compound, space group, method, average volume per atom [A^3/atom], lab value
ordered Rb0.5Na0.5PbCl3, "P4/mmm, #123", DFT (LDA), 33.2, -
wurtzite GaN, "P63mc, #186", DFT (PBEsol), 11.4, volume 11.52 Å³/atom (diffraction)